DFT results

With r2SCAN, we obtain for B substituting for Si in Sr2SiCN4 (space group C2/m) (1 in 4) a total magnetization of the cell of 0.999 μ_B and a maximum atom-resolved spin moment of 0.355 μ_B.
Calculations on a neutral Pt-on-Nb antisite defect in Nb2Pt9Au (space group P4/mmm, tetragonal) (24-atom host supercell) with r2SCAN+SOC yield a density of states N(E) averaged over approximately EF ± 0.4 eV of 0.787 states/eV per atom.
Calculations on the (110) surface of TiMoN (space group I41md) (7.4 Å film) with PBEsol yield a surface energy γ of 2.99 J m-2.
With r2SCAN+SOC, we obtain for the (101) surface plane of TaIr2 (space group I4_1/amd, tetragonal) (7.7 Å thick film) a density of states N(E) averaged over approximately EF ± 0.2 eV of 0.686 states/eV per atom.
Calculations on Mg4Y5Ag (space group P4/mmm, tetragonal) with r2SCAN yield a density of states N(E) averaged over approximately EF ± 0.4 eV of 0.928 states/eV per atom.
Calculations on the (111) surface of Ni8N (space group Fm-3m) (12.3 Å film) with r2SCAN+rVV10 yield a surface energy γ of 2.45 J m-2.
Calculations on Re substituting for Ta in M-type GdTaO4 (space group C2/c) (1 in 4) with HSE06 yield a calculated energy gap between occupied and unoccupied states of 2.335 eV, a total magnetization of the cell of 30 μ_B and a maximum atom-resolved spin moment of 6.950 μ_B.
Calculations on ordered W0.2Mo0.8Rh (space group P4/mmm, tetragonal) with PET-OMAD-S (machine-learned potential) yield an enthalpy of formation of -0.18 eV/atom.
Calculations on Mn2AlCoC4 (space group C2, monoclinic) with PBEsol yield a magnetization M of 0.13 μB per atom.
With PBEsol, we obtain for N incorporated on the C sublattice in Si7C (space group I-42m, tetragonal) (sublattice concentration 1/8) an energy of substitution of -0.42 eV.
With rigid-ion Morse (force field), we obtain for Mg2ZrO4 (space group C2/m) a lowest zone-center optical phonon frequency (negative if imaginary) of 136.8 cm-1.
With r2SCAN, we obtain for the (100) surface plane of Co3AlSi5 (space group C2/c, monoclinic) (11.4 Å thick film) an average nearest-neighbour interatomic distance of 2.288 Å, a distance between the top and bottom atomic planes of the slab of 9.596 Å and a minimum interatomic distance of 2.263 Å.
With HSE06, we obtain for alpha′-aluminum hydride a calculated maximum bandgap in the neighbourhood of the Fermi energy of 4.254 eV and a calculated energy gap between occupied and unoccupied states of 4.254 eV. Experimentally, AlH3 (R-3c) has an optical gap of 3.72 eV (powder, UV-vis diffuse reflectance absorption edge).
Calculations on a (100) film of W2Pt4Ni3 (around 8 Å in thickness, indices relative to the ordered structure's axes) with HSE03 yield a vacuum work function of 4.22 eV.
With HSEsol, we obtain for B11 TiAg (space group P4/nmm, tetragonal) a density of states N(E) averaged over approximately EF ± 0.4 eV of 0.338 states/eV per atom.
Calculations on the (110) surface plane of MgLa3Pt2AuIn2 (space group Amm2, orthorhombic) (8.0 Å thick film) with r2SCAN yield a surface energy γ of 1.09 J m-2.